formula  space group  case  functional  remark  result  experimental value
WSi2  -  (210) surface, C11b structure, unreconstructed, vicinal to (110)  RPBE on rescaled PBEsol geometries  not checked against measurements  work function 4.5 eV  -
PtAl2 (platinum dialuminide)  No. 225  (111)-oriented surface, outer planes as cut: Al/Pt/Al/Al at depths of 0.0/0.9/1.7/3.4 Å  optB88-vdW//rev-vdW-DF2  not checked against measurements  work function 4.3 eV  -
NiAl  Pm-3m  (211) surface, 16.3 Å slab, with a stepped cut in a cell of 4.95 × 8.09 Å  DFT-r2SCAN  -  work function 4.7 eV  NiAl (CsCl structure (B2), Pm-3m): work function = 4.81 eV ((110) face, photoemission low-energy cutoff)
Al (aluminum)  No. 225  cleavage through a sheet of As on Al sites in the (111) plane, 3.63 As per nm² or 1 per 4 primitive cells of the plane, neutral cell, cut between atomic planes 2.30 Å apart, with As on the relaxed surface after cleaving  DFT-r2SCAN  -  work function (of the face with As) 4.4 eV  -
ScSi (scandium monosilicide)  No. 63  (130)-oriented surface, outer planes as cut: Sc/Sc/Si/Si at depths of 0.0/0.4/0.8/2.1 Å, axes: 4.0 × 9.9 × 3.7 Å  r2SCAN+rVV10//rev-vdW-DF2  not checked against measurements  work function 3.3 eV  -
RuAl (ruthenium aluminide)  No. 221  (2 -1 1) surface, unreconstructed, vicinal to Al-ended (100), third lowest-energy edge termination in PBEsol at midway chemical potentials, whose least coordinated atom is Ru with 8 neighbours, with 1 fewer Al atom per period than the crystal and its terraces would have  RPBE on rescaled PBEsol geometries  not checked against measurements  work function 4.4 eV  -
Pt(100)  -  -  r2SCAN+rVV10  -  work function 5.8 eV  -
Mo(110), with half a layer of O in threefold hollows (2×1)  -  -  RPBE  -  work function 5.0 eV  -
Fe (iron)  No. 229  cleavage through a sheet of Sn on Fe sites in the (110) plane, 4.55 Sn per nm² or 1 per 4 primitive cells of the plane, neutral cell, cut between atomic planes 1.97 Å apart, with Sn on the relaxed surface after cleaving  DFT-PBEsol  -  work function (of the face with Sn) 4.4 eV  -
Cu (copper)  No. 225  cleavage through a sheet of Rh on Cu sites in the (111) plane, 4.52 Rh per nm² or 1 per 4 primitive cells of the plane, neutral cell, cut between atomic planes 2.06 Å apart, with Rh on the relaxed surface after cleaving  DFT-r2SCAN  -  work function (of the face with Rh) 4.9 eV  -
Ru (ruthenium metal)  No. 194  (30-32)-oriented surface, unreconstructed, terrace ending in a close pair of planes, vicinal to (10-11), second lowest-energy edge termination in PBEsol, whose least coordinated atom is Ru with 6 neighbours  LDA on rescaled PBEsol geometries  not checked against measurements  work function 5.0 eV  Ru (hcp, P63/mmc): work function = 4.52 eV (photoelectric)
VSi2 (vanadium disilicide)  No. 180  (20-21)-oriented surface, outer planes as cut: VSi2/V/Si2/Si at depths of 0.0/0.6/0.7/1.2 Å  rev-vdW-DF2  not checked against measurements  work function 4.6 eV  VSi2 (P6222): work function = 3.2 eV (298 K)